Calculated properties

With PBEsol+DMFT, we obtain for SrPdFeP2 (F222) (on the lattice of SrPdFeAs2) a calculated band gap of 0.0 eV. Calculations on D019 Fe3Ge (P63/mmc) (spins up-up-down-down) with LDA yield a density of states within about 0.4 eV of the Fermi energy of 1.205 states/eV per atom, a max. atomic spin moment ms of 1.765 Bohr magnetons and a total energy with respect to the ferromagnetically initialised state of 48.87 meV per Fe atom. In the lab, Fe3Ge (hexagonal kagome, Mn3Sn type, P63/mmc) shows an ordered moment of 2 μB (for Fe). Calculations on ScPtPd2 (P4/mmm) with PBEsol yield a lowest ω_opt(Γ) (< 0 if imaginary) of 130.1 cm⁻¹. Calculations on ZrTa2Fe3 (P4/mmm) with PBEsol yield a volume of 14 Å3/atom. With SevenNet-0 (machine-learned potential), we obtain for CoPtNi2Si4 (Amm2) (Amm2 order with 60% unlike pairs) (remark: doubtful: it relaxed to a cell whose proportions differ from the given one's by over 8%) a heat of formation of -0.3 eV atom⁻¹. With PBE0, we obtain for MgAg2SnTe3Se (Amm2) (Cm order with 42% unlike pairs) (remark: doubtful: it includes the strain energy of another functional's geometry) an energy difference ΔE with respect to the Cm arrangement having 50% dissimilar-atom pairs of 7.028 meV atom⁻¹. With SevenNet-l3i5 (machine-learned potential), we obtain for Li3MgRu4Zn4 (Cm) a volume of 13 Å3/atom. With PBEsol, we obtain for La2CoSn (Pnma) a density of states within about 0.4 eV of the Fermi energy of 1.038 states/eV per atom, a spin polarization ratio near the Fermi energy of -11.88 % and a max. atomic spin moment ms of 0.685 Bohr magnetons.